Crystal & Space group & Functional & Mean atomic volume [Å3/atom] & experimental value \\
\hline
Fe3V5O16 & P2, monoclinic & r2SCAN+U & 9.9 & - \\
Ba4PdSeBr2 & P2/m, monoclinic & r2SCAN+rVV10 & 36.5 & - \\
NiZrSnSe3 & Cmcm, orthorhombic & r2SCAN+rVV10 & 22.0 & - \\
BaV2SiO8 & C2/m, monoclinic & r²SCAN & 14.1 & - \\
LaCu2SiP & I4mm, tetragonal & r²SCAN & 16.7 & - \\
C18H8F6N2 & P21/c, monoclinic & r2SCAN+rVV10 & 10.4 & - \\
RbCuI2Cl6 & P-1 & r2SCAN+rVV10 & 30.9 & - \\
PuMo2Si2C & P4/mmm & r²SCAN & 15.6 & - \\
YCu3Te3 & Pnnm, orthorhombic & r²SCAN & 24.1 & - \\
K2Cr2HAsO10 & P32, trigonal & r²SCAN & 15.5 & volume = 15.61 Å³/atom (296 K, diffraction) \\
Sr4MgZn2 & R-3m, rhombohedral & r²SCAN & 35.6 & - \\
Hf6NiGe2 & P-62m, hexagonal & r²SCAN & 18.9 & - \\
Sn4SbSeS2 & P2/m & r2SCAN+rVV10 & 25.6 & - \\
Li2O2 & P42/mnm, tetragonal & r²SCAN & 9.6 & Li2O2 (P63/mmc): volume = 8.37 Å³/atom (diffraction) \\
CaCu3(P2O7)2 & P21/c & r²SCAN & 11.2 & - \\
Ag3Te2S & Cmcm, orthorhombic & r2SCAN+rVV10 & 26.4 & - \\
Sc4Co3Pt & R-3m, rhombohedral & r²SCAN & 16.1 & - \\
Co4Ni4Ir & I4/mmm, tetragonal & r²SCAN & 11.1 & - \\
CaCu2F6 & C2/m, monoclinic & r²SCAN & 13.5 & - \\
Sc7CCl12 & R3 & r²SCAN & 21.6 & - \\
La4As2P & Cmcm, orthorhombic & r2SCAN+rVV10 & 29.9 & - \\
K3Mn2Br8 & R-3m, rhombohedral & r2SCAN+U+rVV10 & 33.4 & - \\
TlMoBr6 & P-1, triclinic & r2SCAN+U+rVV10 & 29.2 & - \\
Sr2Pd6InSb & C2/m, monoclinic & r²SCAN & 22.7 & - \\